Simulation summary

Co2Pb5 in R-3m
functional: PBEsol+DMFT
largest lasting moment of a d shell in the paramagnet: 0.273 μB
largest instantaneous moment of a d shell: 1.419 μB
mass enhancement of the quasiparticles: 1.395

Cl5 La2 O2 in Cmmm
functional: MACE-MPA-0 (machine-learned potential)
remark: doubtful: it relaxed to a cell whose proportions differ from the given one's by over 8%
lowest optical phonon at the zone centre (negative if imaginary): -133.8 cm⁻¹

As3 Bi1 Y4 in Cmmm
functional: HSE06
remark: doubtful: it includes the strain energy of another functional's geometry
energy of formation: -1.62 eV per atom

In2Ge2O7 in C2/m, at 9 GPa
functional: r2SCAN
elastic Debye temperature: 435.1 K

Fe1 Mn1 Ni5 Pt1 in Amm2, +1% uniaxial strain along [100]
functional: HSE06
density of states within about 0.2 eV of the Fermi level: 0.151 states/eV per atom
spin polarisation near the Fermi level: 28.74 %
largest spin moment on one atom: 3.931 μB

Bi1 Ga1 Nb6 in Pm3̄
functional: N12
remark: doubtful: the average over energy may be far from the value at the Fermi level itself, and can even change the other way
density of states within about 0.2 eV of the Fermi level: 1.404 states/eV per atom

corundum-type Mg₄Ta₂O₉ in P3̄c1
functional: r2SCAN
remark: doubtful
hole mass (harmonic mean over directions): 2.757 m_e

InSnTe in R-3m
functional: optB88-vdW
remark: doubtful: the k-points may have missed a band edge, or a crossing of bands
computed smallest direct gap: 0.277 eV

O2 Pb1 S2 Sr1 Zn2 in P3m1, +2.4% uniaxial strain along [11-20]
functional: HSE06
onset of strong absorption (10 per μm): 4.007 eV
reflectance at 589 nm: 17.07 %
refractive index at 589 nm: 2.408
extinction coefficient at 589 nm: 0.000
refractive index at 193 nm: 2.314
extinction coefficient at 193 nm: 1.507

As2 Cu1 K5 in R3̄m
functional: HSE06
volume: 31.4 Å³ per atom
experiment: As2 Cu1 K5 (P63/mmc): volume 29.38 Å³/atom (diffraction)

As3 Cl3 S2 Se1 in P1, P1 order with 40% unlike pairs
functional: HSE06+D3(BJ)
remark: doubtful: it includes the strain energy of another functional's geometry
energy of formation: -0.28 eV per atom

Ba2 O7 Sn2 Sr1 in I4/mmm, at 10 GPa
functional: HSE06
volume: 14.1 Å³ per atom

CaRhAs in P213
functional: r2SCAN
volume: 21.5 Å³ per atom

Ag2 Co8 Ni1 in C2/m, on the lattice of Rh2Co8Ni
functional: r2SCAN
mean distance to the nearest neighbour: 2.396 Å
mean distance from the Ag site to its 12 nearest neighbours: 2.620 Å

Ti6CoPd in I4/mmm
functional: LDA
remark: doubtful: it includes the strain energy of another functional's geometry
energy of formation: -0.24 eV per atom

Au1 Ir1 S4 in P2/m, +0.75% biaxial strain in the (001) plane
functional: ωB97X
computed band gap: 5.56 eV

Ni1 Pt2 Ta1 in I4/mmm
functional: SCAN
density of states within about 0.2 eV of the Fermi level: 0.410 states/eV per atom
mean Fermi velocity: 5.047 10⁵ m/s

Ti2NbSn in P42/mmc
functional: r²SCAN+rVV10
net moment: 0.43 μB per atom

Al1 Cu2 Nb1 in Fm3̄m
functional: PBEsol
density of states within about 0.2 eV of the Fermi level: 0.733 states/eV per atom
mean Fermi velocity: 2.966 10⁵ m/s
shear modulus (Hill average): 42.33 GPa
Young's modulus (Hill average): 117.0 GPa
elastic constant C11: 189.7 GPa
elastic constant C12: 154.1 GPa

Rh1 Ru5 in Cmmm
functional: LDA
density of states within about 0.2 eV of the Fermi level: 1.051 states/eV per atom

S1 Te5 Zn6 in P3m1
functional: PBEsol
onset of strong absorption (10 per μm): 2.638 eV
reflectance at 589 nm: 29.53 %
refractive index at 589 nm: 3.365
extinction coefficient at 589 nm: 0.216
refractive index at 193 nm: 1.316
extinction coefficient at 193 nm: 2.368

Pb2MgS3 in I4/mmm
functional: r2SCAN
density: 6.084 g/cm³
mean distance to the nearest neighbour: 2.630 Å
lattice constant a: 4.114 Å
lattice constant c: 17.25 Å
mean distance from the Mg site to its 6 nearest neighbours: 2.773 Å

C3H9ClSi in P21/m
functional: HSE06+D3
mean electron mass: 0.55 electron masses

S3 Se1 V1 Zr1 in Pm, +0.75% uniaxial strain along [010]
functional: HISS
remark: doubtful: the run may have ended in a false, metastable or unconverged electronic or spin state
net moment: 0.20 μB per atom